{"compound": "Al4 N2 P1 Sb1", "space_group": "Pm", "method": "r2SCAN meta-GGA", "atomic volume [Å³ per atom]": 16.2}
{"compound": "clausthalite (lead monoselenide)", "method": "PET-OMat-S (machine-learned potential)", "atomic volume [Å³ per atom]": 30.0, "experiment": "volume = 28.71 Å³/atom (diffraction)"}
{"compound": "Al1 B5 O1", "space_group": "C2/m", "method": "MACE-MPA-0 (machine-learned potential)", "atomic volume [Å³ per atom]": 8.6}
{"compound": "ordered Si0.125Ge0.875", "space_group": "R3", "method": "Tersoff (force field)", "atomic volume [Å³ per atom]": 20.6}
{"compound": "ordered CdTe0.25Se0.75", "space_group": "P-43m", "method": "bond-order (force field)", "atomic volume [Å³ per atom]": 29.1}
{"compound": "L12-ordered CuPt3", "method": "EAM (force field)", "atomic volume [Å³ per atom]": 13.9}
{"compound": "Cs1 I6 Rb1 Sn1", "space_group": "F-43m", "method": "PET-OMAD-S (machine-learned potential)", "atomic volume [Å³ per atom]": 42.2}
{"compound": "Zr2GeSiO8", "space_group": "Pm", "method": "DFT (PBEsol)", "atomic volume [Å³ per atom]": 10.7}
{"compound": "Bi1 S3 Sb3 Te3", "space_group": "Cm", "method": "PBE+D3(BJ)", "atomic volume [Å³ per atom]": 27.6}
{"compound": "ordered Ga0.5Al0.5Sb0.5As0.5", "space_group": "I2_12_12_1", "method": "DFT (PBE)", "atomic volume [Å³ per atom]": 26.7}
{"compound": "emplectite (CuBiS2)", "method": "DFT (PBEsol)", "atomic volume [Å³ per atom]": 21.2, "experiment": "volume = 21.85 Å³/atom (diffraction)"}
{"compound": "ordered Ta0.75Nb0.25P", "space_group": "C2", "method": "PET-MAD-S 1.6+D3(BJ) (machine-learned potential)", "atomic volume [Å³ per atom]": 15.5}
{"compound": "ordered Al0.25In0.75Sb", "space_group": "P-43m", "method": "DFT (PBE)", "atomic volume [Å³ per atom]": 34.5}
{"compound": "BaSnF4", "space_group": "P4/nmm", "method": "MACE-MPA-0+D3(BJ) (machine-learned potential)", "atomic volume [Å³ per atom]": 17.7}
{"compound": "2H-stannic sulfide", "space_group": "P-3m1", "method": "MACE-MPA-0+D3(BJ) (machine-learned potential)", "atomic volume [Å³ per atom]": 22.2}
{"compound": "calcium selenite", "space_group": "Pnma", "method": "DFT (PBE)", "atomic volume [Å³ per atom]": 15.0}
{"compound": "B1 Ga1 Sb2", "space_group": "R3m", "method": "DFT (PBEsol)", "atomic volume [Å³ per atom]": 22.9}
{"compound": "ordered Ta0.5Nb0.5P", "space_group": "Pc", "method": "DFT (PBEsol)", "atomic volume [Å³ per atom]": 15.5}
{"compound": "ZrNbSi2", "space_group": "R-3m", "method": "DFT (PBE)", "atomic volume [Å³ per atom]": 18.2}
{"compound": "gold", "space_group": "Fm-3m", "method": "RPBE", "atomic volume [Å³ per atom]": 18.9, "experiment": "volume = 16.88 Å³/atom (293 K, diffraction)"}
{"compound": "Cd1 Mg5 S1 Se2 Te3", "space_group": "Cm", "method": "DFT (PBE)", "atomic volume [Å³ per atom]": 30.3}
{"compound": "Ag1 Bi1 Br2 Cs2 I4", "space_group": "I4/mmm", "method": "PBE+D3(BJ)", "atomic volume [Å³ per atom]": 41.8}
{"compound": "rock-salt scandium monosulphide", "method": "r2SCAN meta-GGA", "atomic volume [Å³ per atom]": 17.7, "experiment": "volume = 17.23 Å³/atom (diffraction)"}
{"compound": "ordered Li0.5Na1.5O", "space_group": "Ibam", "method": "MACE-MPA-0 (machine-learned potential)", "atomic volume [Å³ per atom]": 15.5}
{"compound": "ordered In0.5Al0.5P0.75Sb0.25", "space_group": "Amm2", "method": "DFT (PBEsol)", "atomic volume [Å³ per atom]": 24.8}
{"compound": "Cu6 Ni1", "space_group": "C2/m", "method": "SevenNet-l3i5 (machine-learned potential)", "atomic volume [Å³ per atom]": 11.6}
{"compound": "TaN", "space_group": "P-62m", "method": "PET-OMAD-S (machine-learned potential)", "atomic volume [Å³ per atom]": 11.2, "experiment": "volume = 11.34 Å³/atom (diffraction)"}
{"compound": "aluminium nitride", "space_group": "P-6m2", "method": "rVV10", "atomic volume [Å³ per atom]": 12.9, "experiment": "AlN (P63mc): volume = 10.43 Å³/atom (diffraction)"}
{"compound": "O'3-sodium nickel dioxide", "method": "SevenNet-0 (machine-learned potential)", "atomic volume [Å³ per atom]": 10.2, "experiment": "volume = 9.98 Å³/atom (diffraction)"}
{"compound": "In1 N3 Sc2", "space_group": "I4/mmm", "method": "DFT-LDA", "atomic volume [Å³ per atom]": 11.3}
{"compound": "ordered Sb2S1.5Te0.25Se1.25", "space_group": "Pm", "method": "PBE+D3(BJ)", "atomic volume [Å³ per atom]": 25.4}
{"compound": "yttrium monoaluminate", "space_group": "R-3c", "method": "r2SCAN meta-GGA", "atomic volume [Å³ per atom]": 10.1, "experiment": "YAlO3 (P63/mmc): volume = 12.34 Å³/atom (diffraction)"}